Compound & Symmetry & Case & Method & Remark & Result & measured \\
\hline
tin lead silicide (SnPbSi) & P3m1 & - & PET-OMAD-S (machine-learned potential) & without LO-TO splitting & highest optical phonon frequency at Γ 401 1/cm & - \\
vanadium tungsten molybdenum sulfide (VWMoS$_6$) & - & 2D sheet & DFT (LDA) & - & enthalpy of formation -1.0 eV per atom & - \\
Y-Co-Ag compound Y$_2$CoAg & P4/mmm & - & DFT-r2SCAN & - & near-Fermi-level density of states (DOS, window half-width ≈ 0.2 eV) 0.585 states/eV per atom; average electron speed at the Fermi level 5.164 10⁵ m/s; electron spin polarization in an energy window around E$_F$ 20.75 %; largest local spin magnetic moment μ$_{spin}$ 1.365 μ_B & - \\
ordered Sn$_2$Ge$_{0.5}$Si$_{0.5}$O$_4$ & P3m1 & - & DFT-PBE & - & atomic volume 17 A^3/atom & - \\
CaAl2HfO6 & R32 & - & DFT-PBE & - & computed VBM–CBM gap 3.9 eV & - \\
SnS & Pnma & -1% uniaxial strain along [001] & GW (G₀W₀@PBE) & - & computed lowest direct bandgap 1.066 eV & unstrained SnS (orthorhombic alpha, Pnma): smallest direct gap 1.5 eV \\
Cu-Cd compound CuCd & Pm-3m & +1% (001) biaxial strain & LAK & doubtful & strain energy E$_s$ 1.425 meV atom⁻¹ & - \\
CoPt2NiAl4 & Pm & - & DFT-PBE & - & density ρ 9.099 g cm⁻³; nearest-neighbor distance averaged over all atoms 2.468 angstrom; lattice constant a 5.210 angstrom; b lattice parameter 4.075 angstrom; unit-cell edge length c 5.293 angstrom; conventional unit-cell parameter β 90.32 degrees & - \\